Simulation summary

Interstitial B in HgZn2O3 (Fdd2) was studied in r2SCAN, where its E_b of one added B atom equals 2.79 eV, its ΔV on adding one B atom equals 14.0 Å3 and its change in the cell's net magnetic moment due to a single boron interstitial equals 0.00 μB.

ScHfNb₂C₄ (R3m, No. 160) was studied in r2SCAN, where its total magnetic moment per atom equals 0.00 Bohr magnetons per atom.

Sr2CoTeO6 (P21/c) was studied in a search for hops corrected in HSE06 (with a learned potential, which alone relaxed some or all structures) (remark: here with no correction for the supercell's size), where its V_O hopping barrier E_mig for the easiest percolating pathway at the HSE06 level equals 1.57 eV.

YTa₆₃N₆₄ (Fm3̄m, No. 225) was studied in PBEsol, where its ρ equals 15.21 g/cm3, its formation energy ΔE_cp relative to the most competing phases equals 291 meV per atom and its total density of states (TDOS) at E_F equals 0.38 per eV per atom.

Within r2SCAN+rVV10, the point defect V_{Hg}[0] in HgCd₄Te₅ (I4̄, No. 82) (mercury chemical potential at its upper limit) is found to have an E_f of 1.95 eV.

CuIn₂AsTe₂(001) (I4̄m2, No. 119) was studied in r2SCAN, where its E_vac − E_VBM equals 4.88 eV.

Measurements on GeSe (Pnma) find a band gap of 1.08 eV (powder, optical reflectance). orthorhombic germanium monoselenide (temperature: 300, carriers: holes, doping: 19) was studied in r2SCAN's bands with HSE06's correction to the gap (with spin-orbit coupling), where its calculated band gap in the presence of spin-orbit coupling equals 1.33 eV.

Sr2CuInO3S (P4/nmm) was studied in PBEsol, where its cell volume per atom equals 15.9 Å³ per atom.